{"compound": "Tl3Ga5O12", "space_group": "Cm", "method": "HSE06", "calculated energy band gap [eV]": 2.3}
{"compound": "SrCdAsF", "space_group": "P4/nmm", "method": "HSE06", "calculated energy band gap [eV]": 1.7}
{"compound": "Cd3Zn13O2S14", "space_group": "P-4m2", "method": "HSE06", "calculated energy band gap [eV]": 1.4}
{"compound": "YGa2", "space_group": "P4_2/mmc", "method": "r2SCAN", "calculated energy band gap [eV]": 0.0, "experiment": "YGa2 (C32, P6/mmm): band gap 0 eV (a metal, no gap)"}
{"compound": "TaNiAl", "space_group": "Cmcm", "method": "r2SCAN", "calculated energy band gap [eV]": 0.0}
{"compound": "Ti3MoN", "space_group": "Pm-3m", "method": "r2SCAN", "calculated energy band gap [eV]": 0.0}
{"compound": "CsK3Ge9", "space_group": "I4mm", "method": "HSE06", "calculated energy band gap [eV]": 1.6}
{"compound": "scandium aluminate", "space_group": "P6_3/mmc", "method": "DD-RSH-CAM", "calculated energy band gap [eV]": 7.6}
{"compound": "Y3NiRh2Al3", "space_group": "P-62m", "method": "PBEsol", "calculated energy band gap [eV]": 0.0}
{"compound": "BeB12N2", "space_group": "C2/c", "method": "HSE06", "calculated energy band gap [eV]": 3.3}
{"compound": "SrPbCdO4", "space_group": "Pmc2_1", "method": "HSE06", "calculated energy band gap [eV]": 1.9}
{"compound": "hexagonal yttrium oxide", "space_group": "P-3m1", "method": "r2SCAN", "calculated energy band gap [eV]": 4.7, "experiment": "Y2O3 (Ia-3): band gap 5.6 eV (approximate)"}
{"compound": "tetragonal double perovskite Sr2GaSbO6", "method": "HSE06", "calculated energy band gap [eV]": 3.2, "experiment": "band gap 3.83 eV (B-site ordered tetragonal double perovskite, powder, 300 K, diffuse reflectance)"}
{"compound": "baddeleyite-type hafnium oxide", "method": "HSE06", "calculated energy band gap [eV]": 5.7, "experiment": "band gap 5.7 eV (monoclinic)"}
{"compound": "Pb3Cd4Te5F4", "space_group": "P-4m2", "method": "HSE06", "calculated energy band gap [eV]": 1.9}
{"compound": "Zr3W2GaC4", "space_group": "P6_3/mmc", "method": "r2SCAN", "calculated energy band gap [eV]": 0.0}
{"compound": "Na3LiZn2Si2S8", "space_group": "P-4", "method": "DD-r2SCANH with spin-orbit coupling", "calculated energy band gap [eV]": 5.5}
{"compound": "ordered In0.75Ga0.25N", "space_group": "Pmn2_1", "method": "r2SCAN", "calculated energy band gap [eV]": 0.4}
{"compound": "Ca4PbTi3O12", "space_group": "P-1", "method": "an optimally tuned hybrid with spin-orbit coupling", "calculated energy band gap [eV]": 3.8}
{"compound": "PbY2TiTa2O12", "space_group": "P2_1", "method": "r2SCAN", "calculated energy band gap [eV]": 2.8}
{"compound": "Ge2SiAs4", "space_group": "I-4", "method": "G0W0 with spin-orbit coupling", "calculated energy band gap [eV]": 0.5}
{"compound": "Y3CuGeS7", "space_group": "P6_3", "method": "DD-r2SCANH with spin-orbit coupling", "calculated energy band gap [eV]": 3.0, "experiment": "band gap 2.12 eV (hexagonal, approximate)"}
{"compound": "Tl2BeIn4F8", "space_group": "P-4n2", "method": "HSE06", "calculated energy band gap [eV]": 2.3}
{"compound": "BiInHf2O8", "space_group": "P2", "method": "DD-r2SCANH with spin-orbit coupling", "calculated energy band gap [eV]": 3.6}